Computed values

crystal & symmetry & functional & remark & result & measured \\
\hline
K3Eu2TaO6 & C2/m & DFT-r2SCAN & - & largest local moment 6.66 μ_B; magnetisation μ0M 0.84 T; energy gain of the FM state over the most stable alternative spin configuration 1 meV per magnetic atom & - \\
Ba3FeSbO7 & I4mm & r2SCAN+U & - & largest local moment 3.85 μ_B; magnetisation μ0M 0.00 T; energy gain of the FM state over the most stable alternative spin configuration -170 meV per magnetic atom & - \\
CrAu2 & P6/mmm, #191 & DFT-PBE & - & largest local moment 3.50 μ_B; magnetisation μ0M 0.00 T; Fermi-level spin polarization magnitude 0.0 %; energy gain of the FM state over the most stable alternative spin configuration -372 meV per magnetic atom & - \\
Fe2CoIr & Fm-3m, #225 & DFT-PBE & - & largest local moment 2.96 μ_B; magnetisation μ0M 1.97 T; Fermi-level spin polarization magnitude 72 %; energy gain of the FM state over the most stable alternative spin configuration 66 meV per magnetic atom & - \\
NiIBr & Pnma & r2SCAN+rVV10 & - & largest local moment 1.43 μ_B; magnetisation μ0M 0.00 T; energy gain of the FM state over the most stable alternative spin configuration -42 meV per magnetic atom & - \\
KGdTe2 & R-3m, #166 & r2SCAN+rVV10 & - & largest local moment 7.03 μ_B; magnetisation μ0M 0.00 T; energy gain of the FM state over the most stable alternative spin configuration -1 meV per magnetic atom & - \\
LaFe3N4 & I-42m, #121 & DFT-r2SCAN & - & largest local moment 3.15 μ_B; magnetisation μ0M 0.00 T; Fermi-level spin polarization magnitude 0.0 % & - \\
CdFe2S4 & Pban, #50 & DFT-r2SCAN & - & largest local moment 3.28 μ_B; magnetisation μ0M 0.00 T; energy gain of the FM state over the most stable alternative spin configuration -583 meV per magnetic atom & - \\
molybdenum tribromide (MoBr3) & P-62m, #189 & r2SCAN+rVV10 & - & largest local moment 1.44 μ_B; magnetisation μ0M 0.21 T & - \\
CsLiFeS2 & C2/m & DFT-r2SCAN & - & largest local moment 3.17 μ_B; magnetisation μ0M 0.00 T; energy gain of the FM state over the most stable alternative spin configuration -21 meV per magnetic atom & - \\
vanadium monoxide (VO) & P63/mmc, #194 & r2SCANh & - & largest local moment 2.09 μ_B; magnetisation μ0M 0.00 T & - \\
NiOs2O6 & R3, #146 & r2SCAN+U & - & largest local moment 1.62 μ_B; magnetisation μ0M 0.23 T & - \\
CrOsBr8 & P2 & r2SCAN+rVV10 & - & largest local moment 2.70 μ_B; magnetisation μ0M 0.00 T; energy gain of the FM state over the most stable alternative spin configuration -47 meV per magnetic atom & - \\
1144-type CsSrFe4As4 & - & r2SCAN+rVV10 & - & largest local moment 2.88 μ_B; magnetisation μ0M 0.00 T; Fermi-level spin polarization magnitude 0.0 %; energy gain of the FM state over the most stable alternative spin configuration -230 meV per magnetic atom & - \\
Cu4MnSe4 & P-43m, #215 & DFT-r2SCAN & - & largest local moment 3.77 μ_B; magnetisation μ0M 0.00 T; Fermi-level spin polarization magnitude 0.0 %; energy gain of the FM state over the most stable alternative spin configuration -9 meV per magnetic atom & - \\
ferrous chloride (FeCl2) & Pnnm, #58 & r2SCAN+U & - & largest local moment 3.61 μ_B; magnetisation μ0M 0.00 T; energy gain of the FM state over the most stable alternative spin configuration -30 meV per magnetic atom & FeCl2 (hexagonal, R-3m): ordered moment = 4.4 μB (for Fe, neutron diffraction); FeCl2 (phase not stated): saturation magnetisation = 0.758 T (single crystal, along c, 1.3 K, field-induced saturation of a metamagnet) \\
TiWFe2B2 & P-62m, #189 & DFT-r2SCAN & - & largest local moment 1.66 μ_B; magnetisation μ0M 0.12 T; Fermi-level spin polarization magnitude 41 %; energy gain of the FM state over the most stable alternative spin configuration -93 meV per magnetic atom & - \\
sodium hexafluorocobaltate(III) (Na3CoF6) & P21/c, #14 & r2SCAN+U & the magnetic order is undecided & largest local moment 3.15 μ_B; magnetisation μ0M 0.00 T; energy gain of the FM state over the most stable alternative spin configuration 0.0 meV per magnetic atom & - \\
Ac2Ni2O5 & P4/mmm, #123 & r2SCAN+U & - & largest local moment 1.53 μ_B; magnetisation μ0M 0.00 T; energy gain of the FM state over the most stable alternative spin configuration -131 meV per magnetic atom & - \\
copper(II) chromate (CuCrO4) & P4/nmm, #129 & r2SCAN+U & - & largest local moment 0.61 μ_B; magnetisation μ0M 0.00 T; energy gain of the FM state over the most stable alternative spin configuration -9.5 meV per magnetic atom & - \\
CoRh2GeO6 & R3, #146 & r2SCAN+U & the magnetic order is undecided & largest local moment 2.56 μ_B; magnetisation μ0M 0.34 T; energy gain of the FM state over the most stable alternative spin configuration 0.2 meV per magnetic atom & - \\
Li3Ni2Mn3O8 & R-3m & r2SCAN+rVV10 & - & largest local moment 3.30 μ_B; magnetisation μ0M 0.98 T; energy gain of the FM state over the most stable alternative spin configuration -71 meV per magnetic atom & - \\
Ba2MnSi2O7 & P-421m & r2SCAN+U & the magnetic order is undecided & largest local moment 4.08 μ_B; magnetisation μ0M 0.00 T; energy gain of the FM state over the most stable alternative spin configuration -1 meV per magnetic atom & ordered moment = 4.1 μB (powder, for Mn, neutron diffraction at 0.53 TN) \\
MnFeNi2Sb2 & P-4m2 & DFT-r2SCAN & - & largest local moment 4.03 μ_B; magnetisation μ0M 0.98 T; Fermi-level spin polarization magnitude 24 %; energy gain of the FM state over the most stable alternative spin configuration 23 meV per magnetic atom & - \\
LiEuCl3 & Cmcm & r2SCAN+rVV10 & the magnetic order is undecided & largest local moment 6.87 μ_B; magnetisation μ0M 0.76 T; energy gain of the FM state over the most stable alternative spin configuration 1 meV per magnetic atom & - \\
CoFeCl4 & Imma & r2SCAN+rVV10 & the magnetic order is undecided & largest local moment 3.58 μ_B; magnetisation μ0M 0.66 T & - \\
Cs2MgFeO4 & I-4, #82 & r2SCAN+U & - & largest local moment 3.13 μ_B; magnetisation μ0M 0.00 T; energy gain of the FM state over the most stable alternative spin configuration -1.5 meV per magnetic atom & - \\
Na4NiO4 & P-1, #2 & DFT-r2SCAN & - & largest local moment 1.99 μ_B; magnetisation μ0M 0.39 T & - \\
Mn4SnBi3 & Pmm2, #25 & DFT-r2SCAN & - & largest local moment 4.01 μ_B; magnetisation μ0M 0.93 T; Fermi-level spin polarization magnitude 27 %; energy gain of the FM state over the most stable alternative spin configuration 95 meV per magnetic atom & - \\
V2B2N & R-3m, #166 & DFT-PBE & - & largest local moment 0.90 μ_B; magnetisation μ0M 0.00 T; Fermi-level spin polarization magnitude 0.0 %; energy gain of the FM state over the most stable alternative spin configuration -21 meV per magnetic atom & - \\
UFeSi2 & P21/m & DFT-PBE & - & largest local moment 1.56 μ_B; magnetisation μ0M 0.32 T; Fermi-level spin polarization magnitude 71 %; energy gain of the FM state over the most stable alternative spin configuration 3 meV per magnetic atom & - \\
EuAlH5 & Immm & DFT-r2SCAN & - & largest local moment 6.74 μ_B; magnetisation μ0M 1.17 T; energy gain of the FM state over the most stable alternative spin configuration 4 meV per magnetic atom & - \\